First-principles data

Task: estimate the PBEsol result for Hf2SnO6 (P-3m1) (under an applied pressure of 10 GPa).
Answer: calculated Eg 3.0 eV

Q: What does rSCAN give for InB7N8 (Amm2) (under an applied pressure of 2 GPa)?
A: The calculated Eg is 0.5 eV.

Task: estimate the GW (G₀W₀@PBE) result for HfSnS2Se2 (P3m1) (-2.25% uniaxial strain along [11-20], other dimensions held).
Answer: calculated Eg 1.2 eV

Task: estimate the PBE result for bismuth manganese trioxide (R3m) (under biaxial strain of -3% in the (11-20) plane).
Answer: calculated Eg 0.0 eV
As measured, unstrained BiMnO3 (monoclinic distorted perovskite, C2/c) has a band gap of 0.9 eV (powder, soft X-ray emission and absorption).

Task: estimate the PBEsol result for lithium nitrate (R-3c) (+1.5% [11-20] uniaxial strain).
Answer: calculated Eg 3.0 eV

Task: estimate the PBEsol result for Co5Ag2Cu (P3m1) (-1.5% biaxial strain in the (0001) plane).
Answer: calculated Eg 0.0 eV

Task: estimate the HSE06@PBE result for SnGe3SSe3 (Pm) (+3% [001] uniaxial strain).
Answer: calculated Eg 0.9 eV

Q: What does LDA give for Ga2InAl2N5 (R3m)?
A: The calculated Eg is 1.8 eV.

Q: What does r2SCAN give for Pb3Zr2O7 (I4/mmm) (under an applied pressure of 12 GPa)?
A: The calculated Eg is 2.4 eV.

Q: What does r2SCAN give for Ti5SiC6 (P31m)?
A: The calculated Eg is 0.0 eV.

Q: What does PBE give for WMoSe2Te2 (Imm2) (+2% [001] uniaxial strain)?
A: The calculated Eg is 0.6 eV.

Q: What does GW (G₀W₀@LDA) give for HfSSe (P3m1) ([0001], [1-100] shear strain component = +4.5%)?
A: The calculated Eg is 1.1 eV.